compound & space group & theory & result & experiment \\
\hline
orthorhombic NiMoO(PO$_4$)$_2$ & Pnma & r2SCAN+U & opposite-spin valence band edge below the VBM 0.20 eV; E$_{CBM}$(opposite spin) − E$_{CBM}$ 0.10 eV & - \\
Cs2HgBe2I6 & P-1 & r2SCAN+rVV10 & Cs 5p orbital occupancy per atom 6.0; occupied Cs 5p band center relative to the valence band maximum -7.69 eV; Hg 5d orbital occupancy per atom 10; occupied Hg 5d band center relative to the valence band maximum -4.72 eV; I 5p orbital occupancy per atom 5.3; occupied I 5p band center relative to the valence band maximum -1.63 eV & - \\
triclinic C$_8$H$_9$ClN$_4$O & P$\bar{1}$ & r2SCAN+rVV10 & formation energy from the elements -0.2 eV/atom & - \\
Ti2TaNbC4 & P2/m & r2SCAN & nearest-neighbour Ti–C distance 2.18 angstrom; nearest-neighbour Ta–C distance 2.21 angstrom; nearest-neighbour Nb–C distance 2.22 angstrom & - \\
monoclinic Rb$_3$CuPd$_2$F$_9$ & C2/m & r2SCAN & magnetic moment 0.0 Bohr magnetons per atom & - \\
rhombohedral Sc$_4$Rh$_2$PtIn & R$\bar{3}$m & r2SCAN & density of states at the Fermi energy including spin-orbit interaction 0.54 per eV per atom & - \\
rhombohedral ordered GeTe$_{0.75}$Se$_{0.25}$ & R3m & r2SCAN+rVV10 & bulk-to-shear modulus ratio 1.42; longitudinal sound velocity 3.51 km s⁻¹; transverse speed of sound 2.11 km s⁻¹; average acoustic velocity 2.34 km s⁻¹; Debye temperature θ$_D$ 234 K; κ$_{ph}$,min 0.49 W/(m K) & - \\
monoclinic BaYAgSe$_3$ & P2$_1$/m & r2SCAN+rVV10 & elastic stiffness constant C$_{44}$ 27.0 GPa; elastic stiffness constant C$_{55}$ 20.0 GPa; elastic stiffness constant C$_{66}$ 39.5 GPa; elastic stiffness constant C$_{15}$ -7.4 GPa; elastic stiffness constant C$_{25}$ 0.3 GPa; elastic stiffness constant C$_{35}$ 0.6 GPa & - \\
orthorhombic CaBiGaO$_4$ & Cmcm & r2SCAN shifted to the HSE06 gap & direct absorption onset at α = 1 μm⁻¹ 3.48 eV; theoretical onset–gap separation (E$_{onset}$ − E$_{gap}$) 0.72 eV; direct absorption onset at α = 10 μm⁻¹ 3.53 eV; α$_{direct}$ at λ = 589 nm 0.00 per μm; ideal solar cell efficiency for a 0.5 μm thick absorber with direct absorption only 1.1 % & - \\
tetragonal CaCrIn$_5$ & P4/mmm & r2SCAN & average volume of calcium atoms by Bader partitioning 14.3 Å³; average volume of chromium atoms by Bader partitioning 15.9 Å³; average volume of indium atoms by Bader partitioning 28.3 Å³ & - \\
A-site-ordered perovskite LuCu$_3$Fe$_4$O$_{12}$ & - & r2SCAN+U & Bader partial charge averaged over Lu sites 2.25 e; Bader partial charge averaged over Cu sites 1.27 e; Bader partial charge averaged over Fe sites 1.93 e; Bader partial charge averaged over O sites -1.15 e & - \\
triclinic C$_9$H$_{16}$ClCuNO$_8$ & P$\bar{1}$ & r2SCAN+rVV10 & local magnetic moment on Cu 0.71 μB & - \\
C20H30MnN16O4S2 & P-1 & r2SCAN+rVV10 & bulk-to-shear modulus ratio 3.15; longitudinal sound velocity 3.64 km s⁻¹; transverse speed of sound 1.72 km s⁻¹; average acoustic velocity 1.94 km s⁻¹; Debye temperature θ$_D$ 268 K; κ$_{ph}$,min 0.85 W/(m K) & - \\
monoclinic Na$_2$Ga$_2$O$_2$SeS & Pm & r2SCAN shifted to the HSE06 gap & RI (long-wavelength limit) 1.94; electronic dielectric constant 3.78; refractive index at a wavelength of 589 nm 2.01; long-wavelength birefringence 0.224; double refraction for 589 nm light 0.269; reciprocal dispersive power 20 & - \\
orthorhombic ZrAgAl & Cmcm & r2SCAN & color coordinate L* 80; color coordinate a* -1; color parameter b* 1; chroma C* 2 & - \\
monoclinic AlAsSe$_4$ & C2/c & r2SCAN+rVV10 & linear pressure coefficient of E$_g$ -169 meV/GPa; theoretical volume deformation potential of the band gap a$_V$ 1.99 eV; theoretical volume deformation potential of the minimum direct band gap 0.95 eV; K 11.8 GPa & - \\
tetragonal NiPtSi & P4/nmm & HSE06 & bandgap calculated with spin–orbit coupling (SOC) 0.00 eV & NiPtSi (P-62m): band gap = 0 eV (metallic, no gap) \\
ScZr2TiN4 & P2/m & r2SCAN & D(E$_F$) 0.35 per eV per atom & - \\
NbV2B4 & Immm & r2SCAN & color coordinate L* 77; color coordinate a* 1; color parameter b* 3; chroma C* 3 & - \\
cubic K$_4$AgZn$_3$F$_{12}$ & Im$\bar{3}$m & r2SCAN & nearest-neighbour Zn–F distance 1.95 angstrom; nearest-neighbour Ag–F distance 2.17 angstrom; nearest-neighbour K–F distance 2.92 angstrom & - \\
tetragonal Co$_3$PtAl$_4$ & P4/mmm & r2SCAN & bandgap calculated with spin–orbit coupling (SOC) 0.00 eV & - \\
tetragonal Mo$_2$Si & I4/mcm & r2SCAN & ρλ along the worst axis 14.1 ×10⁻¹⁶ Ω m² & - \\
rhombohedral Na$_2$CaHf$_3$O$_8$ & R3m & HSE06 & theoretical VBM–CBM gap 5.8 eV & - \\
tetragonal Pd$_9$AuAl$_2$ & P4/mmm & r2SCAN & Im ε$_{inter}$ at ħω = 3 eV 11; Im ε$_{inter}$ at ħω = 5 eV 5.5 & - \\